rVV10 run on Ta₂NbSe₃ [R32] finished: volume = 18.6 Å³ per atom
PET-OMat-S (machine-learned potential) run on Ni₅Zn₂As [I4/mmm] finished: volume = 11.8 Å³ per atom
r²SCAN run on RuPtNiAl3 [P4mm] finished: volume = 13.1 Å³ per atom
MACE-MPA-0+D3(BJ) (machine-learned potential) run on PH₄I [P4/nmm] finished: volume = 15.9 Å³ per atom
GGA-PBEsol run on Y₄CTe₂ [C2/m] finished: volume = 24.0 Å³ per atom
r²SCAN run on BaSr₂AlO [P4/mmm] finished: volume = 29.2 Å³ per atom
MACE-MPA-0 (machine-learned potential) run on Al₅P₃AsSb [R3m] finished: volume = 22.7 Å³ per atom
r²SCAN run on Cs₂SrPb₂Se₄ [C2/m] finished: volume = 37.1 Å³ per atom
GGA-PBEsol run on Mg₂Hg₄S₂TeSe₃ [P1] finished: volume = 27.6 Å³ per atom
r²SCAN run on ScB₄ [P4/mbm] finished: volume = 9.4 Å³ per atom
rigid-ion Morse (force field) run on ZrO2 [Pca21] finished: volume = 11.4 Å³ per atom; vs experiment: volume = 11.28 Å³/atom (diffraction)
PET-OMat-S (machine-learned potential) run on In₂Ga₆AsP₃Sb₄ [Fmm2] finished: volume = 27.1 Å³ per atom
GGA-PBEsol run on Pb₂CdSeTe₂ [Imm2] finished: volume = 29.5 Å³ per atom
GGA-PBEsol run on Na₂PdH₄ [I4/mmm] finished: volume = 12.9 Å³ per atom
r²SCAN+D3(BJ)-ATM run on Sr2Cu2ZnO2Se2 [I4/mmm] finished: volume = 16.6 Å³ per atom
r²SCAN run on Ga₂Al₂PSb₃ [Cm] finished: volume = 26.7 Å³ per atom
WC run on Ba3PdO4 [I4/mmm] finished: volume = 17.8 Å³ per atom
HSE run on ZnSnPBi [Cc] finished: volume = 27.9 Å³ per atom
GGA-PBEsol run on Sc4Al2As5Se [P1] finished: volume = 19.5 Å³ per atom
HSE run on ordered SnS₀.₅Te₀.₅ [Pmc2₁] finished: volume = 29.8 Å³ per atom
PET-OMAD-S (machine-learned potential) run on WSiO₄ [I4₁md] finished: volume = 9.5 Å³ per atom
MACE-MPA-0 (machine-learned potential) run on Ca2GeS4 [Fddd] finished: volume = 25.4 Å³ per atom
PET-OMat-S+D3(BJ) (machine-learned potential) run on FeCuO₃ [R3̄] (remark: not the ground state) finished: volume = 10.0 Å³ per atom
r²SCAN+D3(BJ) run on Hg₆AsP₃Cl₄ [P1] finished: volume = 27.2 Å³ per atom